L12 FePd3 (under uniaxial strain of -0.8% in the [110] direction) was studied in HSE06, where its density of states within about 0.2 eV of the Fermi energy equals 0.328 states/eV per atom, its near-EF spin polarization equals -52.06 %, its largest on-site spin moment equals 3.850 μB, its elastic strain energy equals 0.456 meV atom⁻¹ and its applied uniaxial stress (σ > 0 for tension) equals -1.443 GPa. When unstrained FePd3 (Cu3Au (L1_2) type, ordered, Pm-3m) is measured, the ordered moment is 3 μB (for Fe, extrapolated to 0 K, neutron diffraction and magnetization).

C7BrF4N (space group Pna21) was studied in HSE06+D3, where its electron band mass equals 3.25 m_0.

Within PBEsol, KCoO2 (space group R-3m) is found to have a VRH shear modulus G of 85.25 GPa, an isotropic Young's modulus in the Voigt–Reuss–Hill (VRH) scheme of 213.7 GPa, a C11 of 293.7 GPa, a C12 of 85.39 GPa, a C13 of 73.57 GPa and a C33 of 252.9 GPa.

Within LAK, Pb4MgS5 (space group I4, No. 79) is found to have an E_f of -0.9 eV/atom.

Within SevenNet-l3i5 (machine-learned potential), Y2Pt2In (space group P4/mbm) is found to have an E_f of -1.1 eV/atom.

Rb2Cd2SbBi (space group P4mm, No. 99) was studied in r²SCAN, where its compression modulus equals 21 GPa.

Within TM, Co5WSi4 (space group P4/mmm, No. 123) (remark: doubtful: it includes the strain energy of another functional's geometry) is found to have an E_f of -0.5 eV/atom.

ordered Cd0.125Mg0.375Zn0.5Se (space group P3m1, No. 156) was studied in HSE06, where its E_f equals -1.0 eV/atom.

Within HSE06, rock-salt SnSb (space group Fm-3m, No. 225) is found to have a density of states within about 0.2 eV of the Fermi energy of 0.352 states/eV per atom and a mean magnitude of the group velocity on the Fermi surface of 15.73 10⁵ m/s.

Within PBEsol, MgPb3Se2Te2 (space group Cmmm) is found to have an energy at which optical absorption first reaches 10 per micrometre of 1.496 eV, a reflectance R at λ = 589 nm of 58.32 %, an index of refraction at 589 nm of 6.043, a k (589 nm) of 2.898, an index of refraction at 193 nm of 1.380 and a k (193 nm) of 1.969.

Within LDA, Sn3CdS4 (space group Pm-3m, No. 221) is found to have a compression modulus of 68 GPa.

ScAuSn (space group P-6m2, No. 187) was studied in PBEsol, where its volume per atom equals 20 Å³/atom. Measurements on ScAuSn (F-43m) find a volume of 22.04 Å³/atom (diffraction).

C16H4Br4N4 (space group P-1, No. 2) was studied in HSE06+D3 (remark: doubtful), where its hole effective mass (harmonic mean over directions) equals 1.062 m_0.

Within r²SCAN, La2Mn2O5 (space group Pbam, No. 55) (+3% shear, axes [001] and [010]) is found to have a net spin moment of 0.9 μ_B/atom.

SnSb2O6 (space group C2/c, No. 15) (ε_biax = -2.4% in the (001) plane) was studied in M06-SX, where its calculated band-gap energy equals 0.8 eV.

Within WC, Mn3Ge (space group Pm-3m, No. 221) (under uniaxial strain of -3% in the [001] direction) is found to have a density of states within about 0.2 eV of the Fermi energy of 1.100 states/eV per atom, a mean magnitude of the group velocity on the Fermi surface of 1.924 10⁵ m/s, a near-EF spin polarization of 59.06 %, a largest on-site spin moment of 1.651 μB, a magnetocrystalline anisotropy energy (positive for an easy axis) of 0.074 meV atom⁻¹ and a magnetocrystalline anisotropy energy per unit volume (positive values favor an easy axis) of 1.007 MJ/m³. Experiment gives unstrained Mn3Ge (D0_19, P63/mmc) an ordered moment of 2.4 μB (for Mn, 77 K, composition Mn3.4Ge). Experiment gives unstrained Mn3Ge (D0_22, I4/mmm) a magnetic anisotropy constant of 0.91 MJ/m³ (298 K).

Within r²SCAN, Ru2PdNi3GeSi2 (space group Amm2, No. 38) (Amm2 atomic arrangement with 67% mixed pairs) is found to have a density of states within about 0.4 eV of the Fermi energy of 0.561 states/eV per atom.

CaAgSb (space group Pnma, No. 62) (ε_biax = +1.5% in the (001) plane) was studied in optB88-vdW, where its elastic strain energy equals 2.828 meV atom⁻¹ and its direction-averaged in-plane stress σip (positive for tension) equals 1.189 GPa.

Within MS1, Sc4ZrO (space group C2/c, No. 15) is found to have a density of states within about 0.4 eV of the Fermi energy of 1.035 states/eV per atom.

Within HSE06+D3, C4H10 (space group P21/c, No. 14) (pressure: 1 GPa) is found to have a distance from hydrogen to the furthest atom in its first coordination sphere of 1.095 angstrom and a volume change of -9.008 %.

FeIr2Zn (space group P4/mmm, No. 123) was studied in PBEsol+SOC (remark: not the ground state), where its density of states within about 0.2 eV of the Fermi energy equals 0.879 states/eV per atom, its largest on-site spin moment equals 1.597 μB and its largest absolute orbital contribution to an atom's magnetic moment equals 0.051 μB.

Within GW (G₀W₀@r²SCAN), CsVCl6 (space group C2/m, No. 12) is found to have a calculated band-gap energy of 3.1 eV.

Pd3Au3In2 (space group Pmmm) (-1% uniaxial strain along [001]) was studied in TASK, where its reflectance R at λ = 589 nm equals 60.79 %, its index of refraction at 589 nm equals 2.429, its k (589 nm) equals 3.609, its index of refraction at 193 nm equals 1.442 and its k (193 nm) equals 1.729.

Within LDA, InPd4BiSb2 (space group Cm, No. 8) (Imm2 ordering) is found to have a calculated band-gap energy of 0.0 eV.

Within HSE06, MoIr3Si5 (space group P3m1, No. 156) is found to have a volume per atom of 16 Å³/atom.

Within r²SCANh, ordered NaRbTe0.5Se0.5 (space group Imma, No. 74) is found to have a calculated band-gap energy of 2.8 eV.

Within AM05, BaYLiS3 (space group P21/m, No. 11) (remark: doubtful) is found to have a hole effective mass (harmonic mean over directions) of 1.044 m_0.

Cr5NiTe8 (space group P2/m, No. 10) (-1.5% biaxial strain parallel to (001), zero out-of-plane strain) was studied in HSE06 (remark: doubtful), where its net spin moment equals 1.0 μ_B/atom.

Within LDA, AlP (space group P63/mmc, No. 194) is found to have a lowest optical phonon frequency at Γ (imaginary shown as negative) of -259.6 1/cm.

Within PBEsol, AgBC4N4 (space group P-43m, No. 215) is found to have an energy at which optical absorption first reaches 10 per micrometre of 4.181 eV, a reflectance R at λ = 589 nm of 8.017 %, an index of refraction at 589 nm of 1.790, a k (589 nm) of 0.000, an index of refraction at 193 nm of 2.068 and a k (193 nm) of 0.127.

Ga6PAs5 (space group C2, No. 5) (under uniaxial strain of +2% in the [100] direction) was studied in DD-RSH-CAM, where its calculated band-gap energy equals 1.4 eV.

Within PBEsol, MgCu2In2S5 (space group Cc) is found to have a configurational energy (Cm ordering taken as zero) of -1.121 meV atom⁻¹.